With DFT-HSE06, we obtain for ordered In0.2Al0.8P0.6As0.4 (space group No. 119) a bulk modulus B of 81 GPa.

With DFT-r2SCAN, we obtain for Al3BP4 (space group No. 8) a bulk modulus B of 99 GPa.

Calculations on Rb2K3NaO2Te (space group Pmm2) with SevenNet-0 (machine-learned potential) yield a bulk modulus B of 18 GPa.

Calculations on CdHgZn3S5 (space group R3m) with PET-OMAD-S (machine-learned potential) yield a bulk modulus B of 67 GPa.

Calculations on ordered BeSe0.4Te0.6 (space group No. 119) with PET-OMat-S (machine-learned potential) yield a bulk modulus B of 61 GPa.

With DFT-r2SCAN, we obtain for RuPt3 (space group Pmmm) a bulk modulus B of 289 GPa.

With PET-OMat-S (machine-learned potential), we obtain for WZr4 (space group No. 87) a bulk modulus B of 88 GPa.

With PET-MAD-S 1.6 (machine-learned potential), we obtain for ordered Ga0.5Al0.5P0.25Sb0.75 (space group No. 25) a bulk modulus B of 55 GPa.

Calculations on InAlCaO4 (space group No. 11) with MACE-MPA-0 (machine-learned potential) yield a bulk modulus B of 63 GPa.

With DFT-PBEsol, we obtain for Ga2BiSbS4 (space group P2) a bulk modulus B of 74 GPa.

Calculations on LiZr5 (space group No. 123) with DFT-HSE06 yield a bulk modulus B of 58 GPa.

Calculations on ZnLiKTe2 (space group No. 156) with SevenNet-l3i5 (machine-learned potential) yield a bulk modulus B of 23 GPa.

With PET-MAD-S 1.6+D3(BJ) (machine-learned potential), we obtain for NaGeSb (space group No. 156) a bulk modulus B of 32 GPa.

Calculations on AlZrSe (space group No. 129) with SevenNet-0 (machine-learned potential) yield a bulk modulus B of 84 GPa.

Calculations on Al3Cu2Y (space group No. 191) with DFT-PBEsol yield a bulk modulus B of 107 GPa.

Calculations on CuAu-ordered CuInS2 (space group No. 115) with PET-OMAD-S (machine-learned potential) yield a bulk modulus B of 73 GPa. In experiments on CuInS2 (I-42d), the bulk modulus is 75 GPa.

Calculations on FeMn2Ge (space group No. 216) with MACE-MPA-0 (machine-learned potential) yield a bulk modulus B of 138 GPa.

With DFT-r2SCAN, we obtain for SrCN2 (space group No. 12) a bulk modulus B of 62 GPa.

Calculations on Sc3LuC2Cl4 (space group No. 6) with rVV10 (remark: doubtful: it relaxed to a cell whose proportions differ from the given one's by over 8%) yield a bulk modulus B of 49 GPa.

Calculations on PdZrHg (space group No. 129) with SevenNet-l3i5 (machine-learned potential) yield a bulk modulus B of 67 GPa.

With DFT-HSE06, we obtain for NiZnO2 (space group No. 47) a bulk modulus B of 200 GPa.

With DFT-HSE06, we obtain for Ag2Ni (space group No. 139) a bulk modulus B of 113 GPa.

Calculations on ordered Hf0.75Ti0.25NBr (space group No. 6) with rVV10 yield a bulk modulus B of 57 GPa.

With MACE-MPA-0 (machine-learned potential), we obtain for Pt2Ir3La (space group No. 191) a bulk modulus B of 208 GPa.

Calculations on Cd4HgS3Se2 (space group Imm2) with PET-OMat-S+D3(BJ) (machine-learned potential) yield a bulk modulus B of 54 GPa.

Calculations on Pt5Fe (space group No. 65) with PET-OMat-S (machine-learned potential) yield a bulk modulus B of 175 GPa.

With DFT-PBEsol, we obtain for Al2GaP2Sb (space group No. 119) a bulk modulus B of 72 GPa.

With DFT-PBEsol, we obtain for Hf2YN3 (space group No. 164) a bulk modulus B of 243 GPa.

Calculations on PdPtAuTa (space group No. 119) with DFT-PBEsol yield a bulk modulus B of 249 GPa.

Calculations on Cd2HfSnO6 (space group R3) with MACE-MPA-0 (machine-learned potential) yield a bulk modulus B of 162 GPa.

Calculations on Mo2TiS4Se2 (space group No. 164) with rVV10 yield a bulk modulus B of 46 GPa.

Calculations on Gd6TeO12 (space group No. 148) with DFT-HSE06 yield a bulk modulus B of 147 GPa.